Pb2SSe, nanosheet
functional: r2SCAN meta-GGA
theoretical band gap: 1.84 eV

AlGaSc2N4 in Imm2, #44, +1.5% strain applied along the [010] axis
functional: AM05
theoretical band gap: 0.66 eV

cubic perovskite lead metastannate, P = 9 GPa
functional: GW (G0W0 from PBE)
theoretical band gap: 3.41 eV
experiment: PbSnO3 (Fd-3m) at ambient pressure: band gap = 2.8 eV (powder, UV-vis diffuse reflectance)

GeSi2 in Imm2, #44, P = 1 GPa
functional: DFT (PBE)
theoretical band gap: 0.53 eV

ScAlN2 in I-42d
functional: DFT (PBEsol)
theoretical band gap: 2.64 eV

VNbTi2Si4 in Pmmm, #47, (001)-plane biaxial strain: -3%
functional: PBE+SOC
theoretical band gap: 0.00 eV

NaTa3O8 in Pmmn, -1.2% uniaxial strain along [010]
functional: HSE06@PBE
theoretical band gap: 5.05 eV

InMn3Ti3As in Amm2, #38
functional: r2SCAN meta-GGA
remark: doubtful
theoretical band gap: 0.00 eV

TiZr2HfO8 in P-42m, #111
functional: r2SCAN meta-GGA
theoretical band gap: 3.81 eV

AlGaInAs3 in Imm2, #44
functional: SCAN
theoretical band gap: 0.84 eV

NbTa2K3O9 in P4/mmm, #123, under biaxial strain of +2% in the (110) plane, other dimensions fixed
functional: AM05
theoretical band gap: 1.49 eV

SiSe2 in Pa-3
functional: PBE+D3(BJ)
theoretical band gap: 0.00 eV
experiment: SiSe2 (phase not stated): band gap = 2.4 eV

h-boron nitride, (0001)-plane biaxial strain: -3%
functional: GW (G0W0 from PBEsol)
theoretical band gap: 5.40 eV
experiment: unstrained BN (hexagonal, P63/mmc): band gap = 6.4 eV (approximate)

KLiTe2 in P63/mmc, at 1.5 GPa
functional: DFT (PBEsol)
theoretical band gap: 0.00 eV

Ga2InAlS6 in R3, #146
functional: GW (G0W0 from PBEsol)
theoretical band gap: 1.95 eV

Ga6ScYN8 in C2/m, #12
functional: PW91
theoretical band gap: 0.00 eV